* Sr4Cd3Ga intermetallic (Pmm2): v2-sregTM density of states N(E) averaged over approximately EF ± 0.2 eV 0.900 states/eV per atom
* Hf5Mn4Cu intermetallic (P4/mmm): MACE-MPA-0 (machine-learned potential) (remark: without LO-TO splitting) ω_max(Γ) 198 cm⁻¹
* beta-PbO2 (P4_2/mnm), +3% biaxial strain in the (001) plane: PBEsol ΔE vs. the undeformed cell 10.71 meV atom⁻¹, mean in-plane stress (negative in compression) 4.182 GPa
* Mg2Hg3Zn2Te7 (R3m), -2.25% biaxial strain in the (10-10) plane, other dimensions held: r2SCAN average nearest-neighbor distance 2.708 Å, distance from zinc to the closest atom in its first coordination shell 2.625 Å, longest Zn bond length in the first coordination shell 2.701 Å
* Li2 Mg1 Na2 Te4 Zn1 (Cm): HSE06 distance from sodium to the closest atom in its first coordination shell 3.121 Å, longest Na bond length in the first coordination shell 3.641 Å
* calcium lanthanum platinum silicide (CaLaPt2Si4) (Amm2), on the lattice of CaLaNi2Si4: r2SCAN+rVV10 density of states N(E) averaged over approximately EF ± 0.2 eV 0.330 states/eV per atom
* NbW (P4/nmm): PET-OMAD-S (machine-learned potential) mean atomic volume 16.6 Å³/atom
* YOs3B2 (P6/mmm): AM05 density of states N(E) averaged over approximately EF ± 0.2 eV 0.540 states/eV per atom
* Cu4AgAl intermetallic (C2/m): PET-OMAD-S (machine-learned potential) B0 136 GPa
* CsKSe (P4/nmm): SCAN formation energy -1.28 eV per atom
* Pd6In2SnSb (P-6m2): PET-OMat-S (machine-learned potential) C44 20.75 GPa, ν_VRH 0.414, longitudinal sound velocity vl (polycrystalline) 3.811 km s⁻¹, polycrystalline shear wave velocity 1.460 km s⁻¹, Debye temperature (elastic) 183.4 K
* CGe13Si2 (P3m1), +2% biaxial strain in the (0001) plane: PBEsol mean atomic volume 21.9 Å³/atom
* BeCdHgTe3 (P3m1): SCAN (remark: doubtful: it includes the strain energy of another functional's geometry) formation energy -0.29 eV per atom
* β-Nb2C (P-31m), -1% uniaxial strain along [11-20]: PET-OMAD-S (machine-learned potential) mean atomic volume 13.7 Å³/atom
* Fe3Si (Fm-3m): PBEsol formation energy -0.38 eV per atom; vs experiment: formation enthalpy -93.8 kJ/mol (298 K)
* C18H12Br4 (P-1), at 4 GPa: r2SCAN+D4 mean atomic volume 10.4 Å³/atom
* C1 F1 I3 (Pnma): r2SCAN+D3(BJ)+SOC mean atomic volume 32.1 Å³/atom
* Bi1 P1 S1 Sr4 (I4mm): HSE06 formation energy -1.25 eV per atom
* Mn4Co8ZnIn3 intermetallic (Pm-3m), +1% biaxial strain in the (110) plane, other dimensions held: r2SCAN density of states N(E) averaged over approximately EF ± 0.4 eV 0.903 states/eV per atom, spin polarization near EF -48.29 %, largest single-site spin moment (m_max) 3.643 Bohr magnetons
* Ca1 O4 S1 (I4_1/a), on the lattice of CaSeO4: r2SCAN calculated band-gap energy 6.35 eV
* CeAg3Bi2 (P-3m1): rMS-RPBEl formation energy -0.24 eV per atom
* sodium indium aluminum selenide (Na2InAlSe4) (I-4): PBEsol (remark: without LO-TO splitting) ω_max(Γ) 364 cm⁻¹
* Ca2Ni2Al (Immm): MACE-MPA-0 (machine-learned potential) B0 45 GPa
* CaCu2S2 (P-3m1): HSE06 calculated minimum direct band gap 2.377 eV, directional harmonic mean hole mass ⟨1/mh*⟩⁻¹ 0.461 mₑ
* Al4TaC5 (I4/m): HSE06 (remark: doubtful: it includes the strain energy of another functional's geometry) formation energy 0.28 eV per atom
* Cl1 Sc1 Se1 (Pmmn), on the lattice of ScSCl: r2SCAN+D3(BJ) modulus of rigidity (Hill average) 25.57 GPa, polycrystalline Young's modulus (Hill) 65.41 GPa, ν_VRH 0.279
* S3 Sb2 (R-3c): r2SCAN (remark: doubtful: it relaxed to a cell whose proportions differ from the given one's by over 8%) calculated band-gap energy 1.19 eV; vs experiment: S3 Sb2 (orthorhombic stibnite, Pnma): band gap 1.7 eV (single crystal, optical absorption)
* Br1 Ca4 Cl1 H6 (C2/m): HSE06 mean atomic volume 14.7 Å³/atom
* rubidium potassium copper arsenide (Rb3KCu2As2) (Pm): PET-MAD-S 1.6+D3(BJ) (machine-learned potential) (remark: without LO-TO splitting) ω_max(Γ) 273 cm⁻¹
* epsilon-Bi2O3 (Pccn): HSE06 calculated band-gap energy 3.28 eV; vs experiment: Bi2O3 (phase not stated): band gap 2.8 eV (n-type electrode)
* Hf2 Se4 Te2 Zr1 (Cm), at 2 GPa: r2SCAN+D3(BJ) density of states N(E) averaged over approximately EF ± 0.2 eV 0.090 states/eV per atom
* Hf2Mn intermetallic (I4/mmm): PET-OMat-S (machine-learned potential) (remark: without LO-TO splitting) ω_max(Γ) 188 cm⁻¹